Simulation summary

With r2SCAN+U+rVV10, we obtain for Ag<sub>2</sub>MnI<sub>4</sub> in No. 111 a V/N of 35.8 Å3/atom.
With r2SCAN, we obtain for InRh<sub>2</sub>Te<sub>3</sub> in No. 164 an In 5s orbital occupancy per atom of 1.4, a centre of gravity of the occupied In 5s states with respect to the Fermi energy of -4.85 eV, an In 5p orbital occupancy per atom of 1.6, a Rh 4d orbital occupancy per atom of 8.4, a centre of gravity of the occupied Rh 4d states with respect to the Fermi energy of -2.27 eV and a Te 5s orbital occupancy per atom of 1.8.
Calculations on CsK<sub>2</sub>Sb<sub>2</sub>Br<sub>9</sub> in No. 164 with r2SCAN+rVV10 yield an absolute value of eQV_zz/h at the potassium nucleus of 0.061 MHz, a highest zero-field quadrupole resonance frequency of the K nuclei of 0.030 MHz, a V<sub>zz</sub>(Sb) of -3.90 ×10²¹ V/m², an EFG asymmetry parameter η at the Sb site of 0.00, an absolute value of eQV_zz/h at the antimony nucleus of 51.2 MHz and a highest zero-field quadrupole resonance frequency of the Sb nuclei of 15.3 MHz.
With r2SCAN+rVV10, we obtain for Cs<sub>2</sub>RbOF in No. 63 an energy spacing of the two uppermost valence bands of 0.00 eV.
With HSE06, we obtain for FeSiO<sub>3</sub> in No. 14 a calculated energy band gap of 3.25 eV.
Calculations on K<sub>6</sub>Hg<sub>3</sub>F<sub>14</sub> in No. 143 with r2SCAN yield a calculated energy band gap of 0.59 eV.
With r2SCAN+rVV10, we obtain for C8H10F2N6O3 in P-1 a V/N of 8.7 Å3/atom.
Calculations on Sc2Al2Ge2C in I4/mmm with r2SCAN yield a V<sub>zz</sub>(Sc) of -3.74 ×10²¹ V/m², an EFG asymmetry parameter η at the Sc site of 0.00, an absolute value of eQV_zz/h at the scandium nucleus of 19.9 MHz, a highest zero-field quadrupole resonance frequency of the Sc nuclei of 4.27 MHz, a V<sub>zz</sub>(Al) of -4.41 ×10²¹ V/m² and an EFG asymmetry parameter η at the Al site of 0.54.
Calculations on ZnMoO<sub>4</sub>·H<sub>2</sub>O in No. 15 with r2SCAN yield an energy spacing of the two uppermost valence bands of 0.11 eV.
With GW (G0W0 from r2SCAN), we obtain for TiNb<sub>2</sub>O<sub>7</sub> in No. 8 a calculated energy band gap of 2.84 eV.
With r2SCAN+rVV10, we obtain for KAuTe<sub>2</sub> in No. 127 an energy above hull (E<sub>hull</sub>) of 0.0 meV per atom, a cohesive energy of 3.02 eV per atom, a theoretical density of 6.24 g/cm³ and a formation enthalpy with spin-orbit coupling of -0.579 eV per atom.
Calculations on La<sub>2</sub>Pd<sub>3</sub>Ge<sub>3</sub> in No. 59 with r2SCAN yield a La 5d orbital occupancy per atom of 2.0, a centre of gravity of the occupied La 5d states with respect to the Fermi energy of -2.40 eV, a La 4f orbital occupancy per atom of 0.2, a centre of gravity of the occupied La 4f states with respect to the Fermi energy of -1.84 eV, a Pd 4d orbital occupancy per atom of 9.2 and a centre of gravity of the occupied Pd 4d states with respect to the Fermi energy of -3.45 eV.
Calculations on La3Bi13Ti12O48 in P1 with r2SCAN shifted to the HSE06 gap yield a photon energy at which the direct absorption coefficient reaches 1 μm⁻¹ of 4.19 eV, a calculated optical absorption onset relative to E<sub>g</sub> of 0.43 eV, a photon energy at which the direct absorption coefficient reaches 10 μm⁻¹ of 4.62 eV, a direct absorption coefficient at 589 nm of 0.00 per μm and an ideal solar cell efficiency for a 0.5 μm thick absorber with direct absorption only of 0.0 %.
Calculations on Sr<sub>3</sub>Cu<sub>4</sub>Ag<sub>2</sub> in No. 12 with r2SCAN yield a ΔH<sub>f</sub> of -0.10 eV per atom.
With r2SCAN, we obtain for Ti<sub>6</sub>In<sub>2</sub>Ge in No. 189 an absolute value of eQV_zz/h at the germanium nucleus of 5.91 MHz and a highest zero-field quadrupole resonance frequency of the Ge nuclei of 0.948 MHz.
Calculations on C10H3Br2Cl2IN2 in P1 with r2SCAN+rVV10 yield a V/N of 16.4 Å3/atom. In the lab, it shows a volume of 16.71 Å³/atom (110 K, diffraction).
With r2SCAN+rVV10, we obtain for Rb<sub>4</sub>La<sub>3</sub>ScSe<sub>8</sub> in No. 166 an energy spacing of the two uppermost valence bands of 0.00 eV.
Calculations on Cs<sub>2</sub>PtBr<sub>2</sub>Cl<sub>4</sub> in No. 139 with r2SCAN+rVV10 yield an electron effective mass of 0.70 m_0.
With r2SCAN, we obtain for NbCo<sub>6</sub>Ga<sub>5</sub> in No. 65 a mean atoms-in-molecules (AIM) charge on Nb of 1.10 e, a mean atoms-in-molecules (AIM) charge on Co of -0.38 e and a mean atoms-in-molecules (AIM) charge on Ga of 0.23 e.
Calculations on Sc3Ag9Zn2 in Immm with r2SCAN yield a lightness (L*) of 80, a redness (a*) of 4, a yellowness (b*) of 8 and a CIELAB chroma C* of 9.
Calculations on Bi<sub>2</sub>(AsO<sub>5</sub>)(OH) in No. 8 with r2SCAN yield an absolute value of eQV_zz/h at the hydrogen nucleus of 0.286 MHz, a highest zero-field quadrupole resonance frequency of the H nuclei of 0.216 MHz, a V<sub>zz</sub>(As) of -1.42 ×10²¹ V/m², an EFG asymmetry parameter η at the As site of 0.95, an absolute value of eQV_zz/h at the arsenic nucleus of 10.7 MHz and a highest zero-field quadrupole resonance frequency of the As nuclei of 6.11 MHz.
Calculations on ScTiW<sub>2</sub>C<sub>3</sub> in No. 8 with r2SCAN yield a V<sub>zz</sub>(Sc) of 1.46 ×10²¹ V/m², an EFG asymmetry parameter η at the Sc site of 0.21, an absolute value of eQV_zz/h at the scandium nucleus of 7.79 MHz, a highest zero-field quadrupole resonance frequency of the Sc nuclei of 1.66 MHz, a V<sub>zz</sub>(Ti) of 2.00 ×10²¹ V/m² and an EFG asymmetry parameter η at the Ti site of 0.14.
With r2SCAN+rVV10, we obtain for KPbP in No. 186 a V/N of 30.6 Å3/atom.
With r2SCAN, we obtain for the 119Sn Mössbauer resonance in PrAuSn in No. 186 a chemical isomer shift of tin relative to SnO<sub>2</sub> or CaSnO<sub>3</sub> of 1.82 mm/s, an electric quadrupole splitting at the tin nucleus of -0.60 mm/s, a V<sub>zz</sub>(Sn) of 7.24 ×10²¹ V/m² and an EFG asymmetry parameter η at the Sn site of 0.00.